compound, space group, case, measured, theory, remark, result
Mg2AsCl, #156, -, -, r²SCAN+D3(BJ), without LO-TO splitting, ω_max(Γ) 353 cm⁻¹
AuSbSSe, #38, -, -, DFT (PBEsol), -, d_max from Au to its first coordination shell 2.696 Å
RuVO4, #65, at 5 GPa, -, DFT (PBE), -, "a-axis length 6.623 Å; unit cell dimension b 6.531 Å; unit-cell parameter c 2.788 Å; mass density 5.948 g/cm3; mean NN distance 1.909 Å; ⟨d_NN⟩ (V site, 6-fold coordination) 1.899 Å"
germanium monosulfide, #216, -, -, DFT-LDA, -, ΔE relative to Pnma 418.6 meV/atom
SrMgZnN2, #13, -, -, DFT (r2SCAN), -, hole effective mass m_h* harmonically averaged over directions 0.411 m0
NbWS4, #65, -, -, DFT (r2SCAN), -, N(E) within ~0.2 eV of E_F 0.590 states/eV per atom
AlH3, Pnnm, +1% uniaxial strain along [100], "unstrained AlH3 (Pnnm): volume 9.52 Å³/atom (293 K, diffraction)", RPBE, -, atomic volume 10.1 Å^3/atom
Li2SnO2, #164, -, -, CHGNet 0.3.0 (machine-learned potential), -, elastic constant C44 51.14 GPa; ν (Hill average) 0.308; longitudinal acoustic velocity (polycrystalline average) 5.247 km/s; transverse sound velocity v_t of the polycrystalline aggregate 2.764 km/s; Debye temperature (elastic) 407.2 K